Computed values

Experimentally, FeTaO4 (P42/mnm) has an ordered moment of 2.96 μB (for Fe, 77 K). FeTaO₄ (iron(III) tantalate) (Cmmm) was studied in LDA+U (remark: not the ground state), where its largest atomic spin magnetic moment equals 4.141 Bohr magnetons.

A 2D sheet of WReSSe₃ was studied in PBE (remark: doubtful), where its WF equals 4.07 eV.

Within PET-OMAD-S (machine-learned potential), SnGe₃ (P3m1) (-1.2% uniaxial strain along [0001]) is found to have a strain energy of 1.063 meV/atom and a stress along the uniaxial loading direction (positive for tension) of -1.123 GPa.

Within r2SCAN, RbCaScN₂ (P4̄m2) (remark: doubtful) is found to have a hole effective mass (harmonic mean over directions) of 3.568 m₀.

Measurements on Ca2Si (Pnma) find a = 7.691, b = 4.817, c = 9.048 Å (powder, diffraction, on the paper's own axes). Measurements on unstrained Ca2Si (PbCl2 type, Pnma) find a density of 2.17 g/cm³. Within PBEsol, orthorhombic dicalcium silicide (-1% uniaxial strain along [010]) is found to have a unit-cell edge length a of 7.493 Å, a unit cell dimension b of 4.742 Å, a c lattice constant of 8.972 Å, a mass density of 2.255 g/cc, an average nearest-neighbour interatomic distance of 3.002 Å and a minimum first-shell distance around Ca of 2.951 Å.

Sn2SSe3 (P-3m1) was studied in PBE+D3(BJ), where its calculated band-gap energy equals 0.52 eV.

Within PBE, Nb₃Zn (Pmm2) is found to have a V/N of 17.5 Å³/atom.

Within MACE-MPA-0 (machine-learned potential), ZrTi₃N₄ (C2/m) (+3% biaxial strain in the (010) plane, other dimensions held) is found to have a strain energy of 29.22 meV/atom and a mean in-plane stress (negative in compression) of 14.12 GPa.